{"compound": "Y3ScC2S2", "space_group": "P3m1", "method": "optB88-vdW", "calculated band gap [eV]": 0.00}
{"compound": "delafossite copper aluminum oxide", "space_group": "R-3m", "system": "(11-20) plane strained biaxially by -3%, remaining dimensions unchanged", "method": "DD-RSH-CAM", "calculated band gap [eV]": 4.64}
{"compound": "AgMg2GaSe4", "space_group": "I-42m", "method": "r²SCAN", "ρ_calc [g cm⁻³]": 4.397, "average distance from each atom to its closest neighbor [Å]": 2.486, "unit-cell parameter a [Å]": 6.012, "lattice parameter c [Å]": 11.33, "mean bond length between the Mg site and its 4 nearest neighbours [Å]": 2.570}
{"compound": "RuCuNiAl3", "space_group": "P3m1", "method": "HSE06", "electronic density of states near the Fermi level (within about 0.2 eV) [states/eV per atom]": 0.407}
{"compound": "Al3PAsSb", "space_group": "Cm", "system": "+4.5% shear strain between [010] and [001]", "method": "PET-OMat-S+D3(BJ) (machine-learned potential)", "strain energy Es [meV/atom]": 5.795, "shearing stress [GPa]": 1.736}
{"compound": "HfZrTiN3", "space_group": "P3m1", "method": "mBEEF", "cell volume per atom [A^3/atom]": 10.9}
{"compound": "ZrTaIr2", "space_group": "Pm", "method": "LDA", "cell volume per atom [A^3/atom]": 16.6}
{"compound": "CuInSiS4", "space_group": "I-4", "system": "under biaxial strain of -1% in the (001) plane", "method": "revM06", "calculated band gap [eV]": 4.55}
{"compound": "CuAl5O8", "space_group": "F-43m", "method": "HSE06", "Poisson's ratio (Voigt–Reuss–Hill average)": 0.301, "speed of sound (longitudinal, polycrystalline) [km s⁻¹]": 9.007, "vt (polycrystal) [km s⁻¹]": 4.805, "θD from the mean sound velocity [K]": 762.6}
{"compound": "La2Rh3Zn", "space_group": "R-3m", "method": "HSEsol", "calculated band gap [eV]": 0.00}
{"compound": "Hf2N2S", "space_group": "P-3m1", "system": "at 8 gigapascals", "method": "r²SCAN", "unit-cell parameter a [Å]": 3.528, "lattice parameter c [Å]": 6.292, "ρ_calc [g cm⁻³]": 10.21, "average distance from each atom to its closest neighbor [Å]": 2.218, "d_min(S–first shell) [Å]": 2.752, "longest S bond length in the first coordination shell [Å]": 3.068}
{"compound": "gallium arsenide", "space_group": "I4mm", "method": "LDA", "cell volume per atom [A^3/atom]": 19.5, "expt.": "GaAs (F-43m): volume 22.59 Å³/atom (diffraction)"}
{"compound": "MgTiZn6", "space_group": "P4/mmm", "method": "r²SCAN", "electronic density of states near the Fermi level (within about 0.2 eV) [states/eV per atom]": 0.568}
{"compound": "18R-zinc sulfide", "space_group": "R3m", "method": "HSE06", "calculated band gap [eV]": 3.40, "expt.": "ZnS (β, zincblende, F-43m): band gap 3.84 eV"}
{"compound": "SrZrGe2O7", "space_group": "C2", "method": "r²SCAN", "average electron effective mass [mₑ]": 0.49}
{"compound": "Sr2Zn3", "space_group": "P-3m1", "method": "PBEsol", "formation enthalpy [eV atom⁻¹]": -0.16}
{"compound": "C5Si3", "space_group": "Cm", "method": "PET-OMAD-S (machine-learned potential)", "cell volume per atom [A^3/atom]": 9.2}
{"compound": "ZnIr2S4", "space_group": "Fd-3m", "method": "HSE06", "calculated lowest direct bandgap [eV]": 2.164}
{"compound": "Cs3AuI2", "space_group": "I4/mmm", "method": "rev-vdW-DF2", "cell volume per atom [A^3/atom]": 55.5}
{"compound": "MgZn5S4Se2", "space_group": "P3m1", "method": "MACE-MPA-0 (machine-learned potential)", "cell volume per atom [A^3/atom]": 21.9}
{"compound": "Zr2BC", "space_group": "Amm2", "method": "r²SCAN", "electronic density of states near the Fermi level (within about 0.2 eV) [states/eV per atom]": 0.381, "average electron speed at the Fermi level [10⁵ m/s]": 4.584}
{"compound": "NbVB8", "space_group": "C2/m", "system": "at 12 gigapascals", "method": "mTASK", "electronic density of states near the Fermi level (within about 0.2 eV) [states/eV per atom]": 0.264}
{"compound": "Y2GaSb4", "space_group": "P-4m2", "method": "PBEsol", "formation enthalpy [eV atom⁻¹]": -0.67}
{"compound": "Pb3MgSe2Te2", "space_group": "R3m", "system": "under biaxial strain of +2% in the (10-10) plane", "method": "SevenNet-0 (machine-learned potential)", "cell volume per atom [A^3/atom]": 30.7}